When Hf3Zr2C5 (C2/m) is calculated with PBE, the unit-cell parameter a is 10.96 Å, the unit-cell edge length b is 3.305 Å, the c lattice constant is 8.092 Å, the density is 10.13 g/cm3, the nearest-neighbor distance averaged over all atoms is 2.328 Å and the conventional unit cell angle β is 119.5 deg.

When Li2CaSiO4 (P3121) is calculated with PBEsol, the unit-cell parameter a is 4.932 Å, the c lattice constant is 12.09 Å, the density is 2.857 g/cm3, the nearest-neighbor distance averaged over all atoms is 1.801 Å, the minimum first-shell coordination distance d_min of Li is 1.887 Å and the longest center-to-vertex distance in the Li coordination polyhedron is 1.966 Å.

We ran PBEsol on Mn (Im-3m) and found that its N(E) within ~0.2 eV of EF is 2.004 states/eV per atom and its average electron speed at the Fermi level is 3.345 10⁵ m/s.

When Ca2BiTaO6 (I4/m) is calculated with MACE-MPA-0 (machine-learned potential), the V/N is 14.6 Å³/atom.

We ran PBE on InGaNAs (P3m1) and found that its density is 5.769 g/cm3, its nearest-neighbor distance averaged over all atoms is 2.159 Å, its unit-cell parameter a is 3.807 Å, its c lattice constant is 6.270 Å and its ⟨d⟩ from the N site to its 4 NNs is 2.205 Å.

When ZB InP is calculated with PBE, the V/N is 26.4 Å³/atom. In experiments on it, the volume is 25.41 Å³/atom (diffraction).

When Mg2Hg2SSeTe2 (P4mm) is calculated with rev-vdW-DF2, the density is 6.895 g/cm3, the nearest-neighbor distance averaged over all atoms is 2.747 Å, the unit-cell parameter a is 4.116 Å, the c lattice constant is 11.60 Å and the average distance from the Hg site to its first coordination shell is 2.868 Å.

We ran revTPSS on YLuO3 (P3m1) ((0001) biaxial strain, ε = +1.2%) and found that its V/N is 13.1 Å³/atom.

We ran r2SCANh on ScInN2 (P-6m2) (under uniaxial strain of +3.6% in the [0001] direction) and found that its computed lowest direct bandgap is 1.584 eV.

We ran r2SCAN+rVV10 on CoBr2 (P-3m1) and found that its V/N is 24.3 Å³/atom.

When antifluorite Na2Te (under uniaxial strain of +1.6% in the [111] direction) is calculated with PBE (remark: without LO-TO splitting), the highest Γ-point phonon frequency is 150 cm-1.

We ran PBEsol on KCaZrNbO6 (F-43m) (remark: without LO-TO splitting) and found that its highest Γ-point phonon frequency is 887 cm-1.